Q: What does PET-OMat-S (machine-learned potential) give for tetragonal Zn2MgSe3 (space group I-4m2)?
A: The lowest optical phonon at the zone centre (negative if imaginary) is 62.86 cm⁻¹, the mean lattice thermal conductivity at 300 K is 11.25 W/(m K), the lattice thermal conductivity across the c axis at 300 K is 12.62 W/(m K) and the mean lattice thermal conductivity at 300 K with a single isotope of each element is 11.76 W/(m K).
In the lab, Zn2MgSe3 (alloy, P63mc) shows a thermal conductivity of 2.287 W/(m K) (295 K, photopyroelectric calorimetry).

Q: What does SevenNet-l3i5 (machine-learned potential) give for hexagonal-diamond germanium (space group P63/mmc)?
A: The lowest optical phonon at the zone centre (negative if imaginary) is 65.76 cm⁻¹.

Q: What does r2SCAN give for monoclinic CdCu2SiSeTe3 (space group Cm)?
A: The lowest optical phonon at the zone centre (negative if imaginary) is 45.25 cm⁻¹.

Task: estimate the PET-MAD-S 1.6 (machine-learned potential) result for LuScAu2O6 (space group P2/m) (+1.5% biaxial strain in the (100) plane).
Answer: lowest optical phonon at the zone centre (negative if imaginary) 64.67 cm⁻¹